GGA-PBE predicts that a (001)-cut slab of TiC (roughly 9 Å in thickness, outermost Ti sites occupied by Hf) has a density of states within about 0.2 eV of the Fermi level of 0.189 states/eV per atom.

MACE-MPA-0 (machine-learned potential) gives Na2TaAsO6 in R-3 a volume of 11 Å³ per atom.

GGA-PBEsol gives a Se substitutional on Cl (Se_Cl) in rock-salt NaCl (substituted fraction x = 1/27) a net spin moment of the cell of 1 μB and a largest spin moment on one atom of 0.576 μB.

Experiment gives AgCl (Fm-3m) a shear modulus of 8.1 GPa (rocksalt), a Young's modulus of 20 GPa, a C11 of 59.6 GPa (single crystal), a C12 of 36.2 GPa (NaCl type, single crystal, 298 K), a C44 of 6.25 GPa (single crystal, 293 K, ultrasonic) and a Poisson's ratio of 0.41 (cerargyrite). PET-OMAD-S (machine-learned potential) predicts that rock-salt AgCl in Fm-3m has a shear modulus (Hill average) of 7.98 GPa, a Young's modulus (Hill average) of 22.80 GPa, an elastic constant C11 of 75.25 GPa, an elastic constant C12 of 42.50 GPa, an elastic constant C44 of 4.71 GPa and a Poisson's ratio (Hill average) of 0.429.

PBE+D3(BJ) predicts that a neutral Sn monovacancy (V_Sn) (next to 3 Se and 3 Te) in Sn2S2SeTe in P3m1 (-0.75% biaxial strain in the (0001) plane of the ordered structure, 24-atom supercell) has a density of states within about 0.4 eV of the Fermi level of 0.253 states/eV per atom.

When bulk TaNO (P21/c) is measured, the smallest direct gap is 2.67 eV (powder, optical). GGA-PBE predicts that beta-TaNO(010) in P21/c (film 7.6 angstroms in thickness) has a computed smallest direct gap of 0.697 eV.

GGA-PBEsol gives Ti2CN in P4/mmm a formation energy of -1.5 eV per atom.

r2SCAN+SOC gives SnGe4CSi14 in P1 (remark: doubtful: it includes the strain energy of another functional's geometry) a formation energy of 0.1 eV per atom.

PBE+D3(BJ) predicts that the (11-20) surface of AuSbTe2 in R3m (6.2 Å film) has a work function of 4.8 eV.

GGA-PBE gives HfNbC2 in P4/mmm a density of states within about 0.2 eV of the Fermi level of 0.303 states/eV per atom and a mean Fermi velocity of 7.007 10⁵ m/s.

SCAN predicts that Ti2N2O in Cmc21 (remark: doubtful: it includes the strain energy of another functional's geometry) has a formation energy of -2.1 eV per atom.

Experiment gives SrAg2Si2 (I4/mmm) a volume of 20.11 Å³/atom (diffraction). DFT-LDA predicts that SrAg2Si2 in I4/mmm has a volume of 19 Å³ per atom.

GGA-PBEsol predicts that the (11-20) surface of Y2Sc2Si3 in P-6m2 (9.4 Å film) has a density of states within about 0.2 eV of the Fermi level of 0.757 states/eV per atom.

B3LYP predicts that SnSi11 in P3m1 has a computed widest gap near the Fermi level of 1.044 eV and a computed gap between filled and empty levels of 1.044 eV.

GGA-PBEsol predicts that a two-dimensional structure of NbSnPtSe4S2 has a formation energy of -0.5 eV per atom.

AM05 gives In3PAs2 in P3m1 (remark: doubtful: it includes the strain energy of another functional's geometry) a formation energy of -0.2 eV per atom.